At the SCAN level, Ga2BP3 (Cc) shows a me* of 0.29 m0.
According to PET-MAD-S 1.6 (machine-learned potential), Cs2LiScCl6 (R-3m) has a volume of 27.7 Å³ per atom. Measurements on it find a volume of 27.66 Å³/atom (diffraction).
At the RPBE level, FeSi (P2_13) (on the lattice of RuSi) shows a mean density of states in a window of roughly ±0.2 eV centred on EF of 0.893 states/eV per atom, a spin polarization near EF of -75.65 % and a maximum site-projected spin moment of 1.217 Bohr magnetons.
According to DFT (r2SCAN), CaSrTi2O6 (Fm-3m) has a volume of 11.7 Å³ per atom.
At the DFT-PBE level, Fe9Co7 (Pm-3m) (-2.4% uniaxial strain along [110], other dimensions held) (remark: doubtful) shows an energy relative to the unstrained structure of 7.851 meV/atom.
According to DFT-PBE, GaAlPSb (Pmm2) has a formation enthalpy of -0.29 eV per atom.
According to PET-MAD-S 1.6 (machine-learned potential), VHfSiN (R3m) has a C44 of 97.15 GPa, a VRH Poisson's ratio of 0.296, a polycrystalline longitudinal sound velocity of 5.713 km s⁻¹, a polycrystalline transverse sound velocity of 3.074 km s⁻¹ and an elastic Debye temperature θD of 432.6 K.
At the DFT-PBEsol level, CuSeO4 (Cmcm) (-0.75% uniaxial strain along [100]) shows a net magnetic moment μ of 0.17 μ_B/atom.
According to DFT (LDA), NaF (F-43m) has a formation enthalpy of -2.73 eV per atom. In the lab, NaF (rocksalt, Fm-3m) shows a formation enthalpy of -576.5 kJ/mol (298 K).
At the DFT (r2SCAN) level, pyrite-type RuS2 (+1.5% biaxial strain in the (001) plane, other dimensions held) shows an energy relative to the unstrained structure of 9.237 meV/atom and a mean biaxial stress (tension positive) of 6.679 GPa.
According to DFT (r2SCAN), RbO (F-43m) has a volume of 31.2 Å³ per atom.
At the r²SCAN+rVV10 level, GeBiSbTe4 (R-3m) (at 2 GPa) shows a me* of 0.08 m0.
According to DFT-PBE, omega-phase Ti (+1% biaxial strain in the (10-10) plane) (remark: without LO-TO splitting) has a top zone-centre optical mode of 214 cm-1.
At the DFT (LDA) level, LiFeF3 (Cmc21) (-1.2% biaxial strain in the (001) plane) shows a longest F–X distance (X = first-shell neighbor) of 2.076 Å and a strain along the (001) plane normal of 1.018 %.
According to DFT-PBEsol, GeSi2O6 (C2) (+2% biaxial strain in the (001) plane) has a unit cell dimension a of 8.843 Å, a b-axis lattice constant of 5.025 Å, a cell length c of 5.475 Å, a crystal density of 3.069 g/cm^3, a mean nearest-neighbor separation of 1.639 Å and a minimum first-shell coordination distance d_min of O of 1.623 Å.
According to optB88-vdW, Ge5Si3 (Cm) (+3% biaxial strain in the (001) plane) has a volume of 23.6 Å³ per atom.